Simulation summary

* HfTiRh<sub>6</sub>In<sub>4</sub> (Amm2): r2SCAN meta-GGA lattice constant a 6.804 Å, lattice constant b 4.383 Å, lattice constant c 13.15 Å, density 11.03 g/cm³, mean distance to the nearest neighbour 2.719 Å, shortest distance from Rh to its first shell of neighbours 2.681 Å
* L21 TiCu<sub>2</sub>Al, +1.2% biaxial strain in the (111) plane: r2SCAN meta-GGA lattice constant a 6.020 Å, density 6.149 g/cm³, mean distance to the nearest neighbour 2.572 Å, shortest distance from Ti to its first shell of neighbours 2.585 Å, longest distance from Ti to its first shell of neighbours 2.614 Å, strain normal to the (111) plane -0.562 %; vs experiment: unstrained TiCu2Al (Fm-3m): a = 6.024 Å
* Sr<sub>2</sub>SnS<sub>3</sub> (C2/c): HSE06 hybrid DFT lattice constant a 13.39 Å, lattice constant b 6.022 Å, lattice constant c 8.455 Å, density 4.005 g/cm³, mean distance to the nearest neighbour 2.862 Å, β of the conventional cell 108.4 °
* In<sub>2</sub>GeS (Pmn2<sub>1</sub>), at 3 GPa: r2SCAN meta-GGA lattice constant a 4.360 Å, lattice constant b 8.451 Å, lattice constant c 5.734 Å, density 5.256 g/cm³, mean distance to the nearest neighbour 2.558 Å, shortest distance from S to its first shell of neighbours 2.583 Å
* cubic BaNbO<sub>3</sub>, at 2 GPa: r2SCAN meta-GGA lattice constant a 4.085 Å, density 6.777 g/cm³, mean distance to the nearest neighbour 2.212 Å, mean distance from the Nb site to its 6 nearest neighbours 2.043 Å; vs experiment: BaNbO3 (perovskite, Pm-3m) at ambient pressure: a = 4.093 Å (second of two samples, powder diffraction)
* Cd<sub>3</sub>STe<sub>2</sub> (Imm2), -2% biaxial strain in the (001) plane: r2SCAN meta-GGA lattice constant a 4.396 Å, lattice constant b 13.20 Å, lattice constant c 6.466 Å, density 5.529 g/cm³, mean distance to the nearest neighbour 2.641 Å, shortest distance from Cd to its first shell of neighbours 2.545 Å
* Ga<sub>7</sub>AlTeSe<sub>7</sub> (P3m1), +0.5% uniaxial strain along [1-100]: HSE06+D3 lattice constant a 3.811 Å, lattice constant c 33.09 Å, density 4.782 g/cm³, mean distance to the nearest neighbour 2.468 Å, shortest distance from Te to its first shell of neighbours 2.593 Å, longest distance from Te to its first shell of neighbours 2.595 Å
* Sc<sub>5</sub>Ag<sub>4</sub>Zn (P4/mmm): r2SCAN meta-GGA lattice constant a 3.380 Å, lattice constant c 17.18 Å, density 6.105 g/cm³, mean distance to the nearest neighbour 2.934 Å, shortest distance from Zn to its first shell of neighbours 2.889 Å, longest distance from Zn to its first shell of neighbours 2.889 Å
* CaCu<sub>4</sub>In (F-43m), at 6 GPa: r2SCAN meta-GGA lattice constant a 7.067 Å, density 7.699 g/cm³, mean distance to the nearest neighbour 2.633 Å, shortest distance from In to its first shell of neighbours 2.928 Å, longest distance from In to its first shell of neighbours 3.060 Å, change in volume -5.304 %
* TaCrW2C3 (R3m), at 12 GPa: r2SCAN meta-GGA lattice constant a 3.010 Å, lattice constant c 28.33 Å, density 14.27 g/cm³, mean distance to the nearest neighbour 2.070 Å, shortest distance from C to its first shell of neighbours 1.909 Å, longest distance from C to its first shell of neighbours 2.249 Å
* Al<sub>6</sub>Se<sub>5</sub>S (P3m1): HSE06+D3 lattice constant a 3.703 Å, lattice constant c 24.97 Å, density 3.296 g/cm³, mean distance to the nearest neighbour 2.417 Å, shortest distance from Al to its first shell of neighbours 2.349 Å, longest distance from Al to its first shell of neighbours 2.574 Å
* ordered Ni<sub>3</sub>Si<sub>0.5</sub>Ge<sub>0.5</sub> (R-3m), +1% uniaxial strain along [0001]: r2SCAN meta-GGA lattice constant a 4.939 Å, lattice constant c 24.49 Å, density 8.722 g/cm³, mean distance to the nearest neighbour 2.453 Å, shortest distance from Ni to its first shell of neighbours 2.449 Å, longest distance from Ni to its first shell of neighbours 2.532 Å
* TaPt<sub>8</sub> (I4/mmm): r2SCAN meta-GGA lattice constant a 8.412 Å, lattice constant c 3.933 Å, density 20.78 g/cm³, mean distance to the nearest neighbour 2.752 Å
* RuPd<sub>2</sub>NiSi<sub>4</sub> (Pm), -0.5% uniaxial strain along [010]: r2SCAN meta-GGA lattice constant a 5.577 Å, lattice constant b 3.133 Å, lattice constant c 6.257 Å, density 7.366 g/cm³, mean distance to the nearest neighbour 2.380 Å, shortest distance from Ru to its first shell of neighbours 2.422 Å
* NiAs-type NbS (P63/mmc), -2.25% uniaxial strain along [11-20]: r2SCAN meta-GGA lattice constant a 3.302 Å, lattice constant c 6.670 Å, density 6.699 g/cm³, mean distance to the nearest neighbour 2.520 Å, shortest distance from Nb to its first shell of neighbours 2.520 Å, longest distance from Nb to its first shell of neighbours 2.524 Å; vs experiment: unstrained NbS (NiAs type, P63/mmc): a = 3.32, c = 6.46 Å
* ScCuOS (R-3m): r2SCAN meta-GGA lattice constant a 3.633 Å, lattice constant c 28.69 Å, density 4.758 g/cm³, mean distance to the nearest neighbour 2.207 Å
* Y<sub>2</sub>FePt<sub>3</sub>Si<sub>4</sub> (P-4m2): r2SCAN meta-GGA lattice constant a 4.068 Å, lattice constant c 9.980 Å, density 9.363 g/cm³, mean distance to the nearest neighbour 2.547 Å
* Ag<sub>3</sub>PS<sub>4</sub> (I-42m), -1% biaxial strain in the (001) plane: HSE06 hybrid DFT lattice constant a 5.634 Å, lattice constant c 11.02 Å, density 4.585 g/cm³, mean distance to the nearest neighbour 2.244 Å, shortest distance from P to its first shell of neighbours 2.049 Å, longest distance from P to its first shell of neighbours 2.049 Å
* PbTe (P6<sub>3</sub>/mmc), -2% uniaxial strain along [0001]: HSE06 hybrid DFT lattice constant a 4.565 Å, lattice constant c 7.755 Å, density 7.945 g/cm³, mean distance to the nearest neighbour 3.272 Å, shortest distance from Te to its first shell of neighbours 3.272 Å, longest distance from Te to its first shell of neighbours 3.272 Å; vs experiment: unstrained PbTe (Fm-3m): density = 8.16 g/cm³ (300 K)
* VCu<sub>2</sub>Ge (I4/mmm), -2% uniaxial strain along [110]: r2SCAN meta-GGA lattice constant a 3.547 Å, lattice constant c 8.152 Å, density 8.117 g/cm³, mean distance to the nearest neighbour 2.484 Å, shortest distance from Ge to its first shell of neighbours 2.484 Å, longest distance from Ge to its first shell of neighbours 2.702 Å
* ThCr<sub>2</sub>Ge<sub>2</sub> (I4/mmm), at 5 GPa: DFT (PBEsol) lattice constant a 4.038 Å, lattice constant c 10.49 Å, density 9.340 g/cm³, mean distance to the nearest neighbour 2.576 Å, shortest distance from Cr to its first shell of neighbours 2.440 Å, longest distance from Cr to its first shell of neighbours 2.440 Å; vs experiment: ThCr2Ge2 (I4/mmm) at ambient pressure: a = 4.11, c = 10.83 Å (powder X-ray diffraction)
* D0a NbNi<sub>3</sub>, -1% uniaxial strain along [100]: r2SCAN meta-GGA lattice constant a 4.173 Å, lattice constant b 5.075 Å, lattice constant c 4.528 Å, density 9.316 g/cm³, mean distance to the nearest neighbour 2.508 Å, shortest distance from Ni to its first shell of neighbours 2.497 Å; vs experiment: NbNi3 (Pmmn): a = 4.25, b = 5.11, c = 4.54 Å (diffraction, on the paper's own axes)
* MoPt2 (Immm), -1% biaxial strain in the (010) plane: r2SCAN meta-GGA lattice constant a 2.729 Å, lattice constant b 3.997 Å, lattice constant c 8.224 Å, density 18.00 g/cm³, mean distance to the nearest neighbour 2.706 Å, shortest distance from Mo to its first shell of neighbours 2.729 Å; vs experiment: MoPt2 (Immm): a = 2.765, b = 3.938, c = 8.296 Å (diffraction, on the paper's own axes)
* Ba<sub>2</sub>CdSb<sub>2</sub> (Cmc2<sub>1</sub>): HSE06 hybrid DFT lattice constant a 4.905 Å, lattice constant b 18.41 Å, lattice constant c 8.497 Å, density 5.460 g/cm³, mean distance to the nearest neighbour 3.147 Å
* FeIr<sub>3</sub> (Pm-3m): DFT (PBEsol) lattice constant a 3.769 Å, density 19.62 g/cm³, mean distance to the nearest neighbour 2.665 Å, shortest distance from Ir to its first shell of neighbours 2.665 Å, longest distance from Ir to its first shell of neighbours 2.665 Å; vs experiment: a = 3.792 Å (chengdeite), density = 19.3 g/cm³ (chengdeite, X-ray density)
* Ru<sub>2</sub>PtPdNi<sub>4</sub> (Pmm2), +1% biaxial strain in the (010) plane: r2SCAN meta-GGA lattice constant a 3.719 Å, lattice constant b 3.699 Å, lattice constant c 7.328 Å, density 12.16 g/cm³, mean distance to the nearest neighbour 2.553 Å, shortest distance from Ni to its first shell of neighbours 2.499 Å
* TiMoReS<sub>6</sub> (Cm): r²SCAN+D3(BJ) lattice constant a 15.26 Å, lattice constant b 3.190 Å, lattice constant c 7.078 Å, density 5.389 g/cm³, mean distance to the nearest neighbour 2.386 Å, β of the conventional cell 110.8 °
* Ta<sub>5</sub>Cr<sub>2</sub> (R-3m): r2SCAN meta-GGA lattice constant a 4.528 Å, lattice constant c 19.12 Å, density 14.80 g/cm³, mean distance to the nearest neighbour 2.629 Å, shortest distance from Ta to its first shell of neighbours 2.596 Å, longest distance from Ta to its first shell of neighbours 3.211 Å
* K<sub>2</sub>Sb<sub>2</sub>SSe<sub>3</sub> (P1), at 4 GPa: HSE06 hybrid DFT lattice constant a 6.040 Å, lattice constant b 6.199 Å, lattice constant c 6.996 Å, density 4.530 g/cm³, mean distance to the nearest neighbour 2.655 Å, shortest distance from Sb to its first shell of neighbours 2.419 Å
* YCo<sub>3</sub> (R-3m), +2.4% uniaxial strain along [0001]: DFT (PBEsol) lattice constant a 4.864 Å, lattice constant c 24.62 Å, density 7.871 g/cm³, mean distance to the nearest neighbour 2.527 Å, shortest distance from Co to its first shell of neighbours 2.415 Å, longest distance from Co to its first shell of neighbours 2.541 Å; vs experiment: unstrained YCo3 (PuNi3 type, R-3m): a = 5.004, c = 24.36 Å (powder, Debye-Scherrer X-ray diffraction)
* Zr2MoGe2 (P4/mbm): r2SCAN meta-GGA lattice constant a 6.829 Å, lattice constant c 3.829 Å, density 7.879 g/cm³, mean distance to the nearest neighbour 2.624 Å, shortest distance from Ge to its first shell of neighbours 2.539 Å, longest distance from Ge to its first shell of neighbours 2.843 Å
* NiGe2 (C2/m), +3% uniaxial strain along [100]: r2SCAN meta-GGA lattice constant a 8.552 Å, lattice constant b 3.624 Å, lattice constant c 6.965 Å, density 7.446 g/cm³, mean distance to the nearest neighbour 2.450 Å, shortest distance from Ni to its first shell of neighbours 2.409 Å